DFT results

| Formula | Space group | System | Theory | Remark | Cell volume per atom [Å³ per atom] | lab value |
|---|---|---|---|---|---|---|
| PbCd$_4$S$_5$ | I4/mmm, No. 139 | - | PBEsol | - | 20.9 | - |
| WCu2Ni | Pmmm | - | PET-OMat-S (machine-learned potential) | - | 12.7 | - |
| ZnBeS$_2$ | P$\bar{4}$m2, No. 115 | - | SG4 | - | 16.5 | - |
| Al$_3$Rh | Pmmn, No. 59 | - | PET-OMat-S (machine-learned potential) | - | 14.7 | - |
| AgAlO2 | P63/mmc | +1.5% uniaxial strain along [1-100] | PBEsol | - | 11.1 | unstrained AgAlO2 (P63/mmc): volume = 11.09 Å³/atom (diffraction) |
| Mo$_2$CaSrO$_8$ | I$\bar{4}$, No. 82 | - | r²SCAN | - | 13.8 | - |
| Cu$_3$YP | I4mm, No. 107 | - | PET-OMAD-S (machine-learned potential) | - | 14.8 | - |
| ordered Si$_{0.4375}$Ge$_{0.5625}$ | P3m1, No. 156 | +2.4% uniaxial strain along [0001] | WC | - | 22.0 | - |
| BaCu2HfS4 | I222 | +1.2% uniaxial strain along [100] | PET-OMat-S (machine-learned potential) | - | 24.6 | - |
| AlGaInAs$_3$ | P3m1, No. 156 | -3% uniaxial strain along [0001] | r2SCAN+D3(BJ) | - | 23.9 | - |
| SrCaO2 | P-4m2 | - | MS-B86bl | - | 20.5 | - |
| Mo$_3$CrW$_2$ | Amm2, No. 38 | - | PET-OMat-S (machine-learned potential) | - | 15.3 | - |
| AlGa$_2$Zr | I$\bar{4}$m2, No. 119 | - | SCAN+rVV10 | - | 17.0 | - |
| BiK$_2$CsF$_6$ | R3, No. 146 | - | CAM-B3LYP | - | 22.2 | - |
| Rh$_2$Ru$_4$TiTa | P4/mmm, No. 123 | - | r²SCAN | - | 14.2 | - |
| Al$_2$GaP$_2$As | P3m1, No. 156 | - | PET-MAD-S 1.6+D3(BJ) (machine-learned potential) | - | 20.9 | - |
| NaSrBa$_2$ | F$\bar{4}$3m, No. 216 | - | MACE-MPA-0 (machine-learned potential) | - | 56.3 | - |
| Be3Zn3TeSe5 | Cm | - | r2SCAN+D3(BJ)-ATM+SOC | - | 20.6 | - |
| Co$_2$WTa$_3$ | Fmm2, No. 42 | - | PBEsol | - | 14.7 | - |
| ordered Mg$_{0.2}$Cd$_{0.8}$O | I4/m, No. 87 | -2% biaxial strain in the (100) plane | r²SCAN | - | 12.1 | - |
| Al$_3$GaSb$_2$Bi$_2$ | Fmm2, No. 42 | -3% uniaxial strain along [010] | HSE06 | - | 30.1 | - |
| antiperovskite Mn3HgN | Pm-3m | - | MS2 | not the ground state | 13.0 | - |
| V$_2$ZrS$_4$Se$_2$ | P$\bar{3}$m1, No. 164 | -0.75% biaxial strain in the (0001) plane | SCAN+rVV10 | - | 20.3 | - |
| In4GaAsSb4 | Imm2 | - | PBE0 | - | 32.3 | - |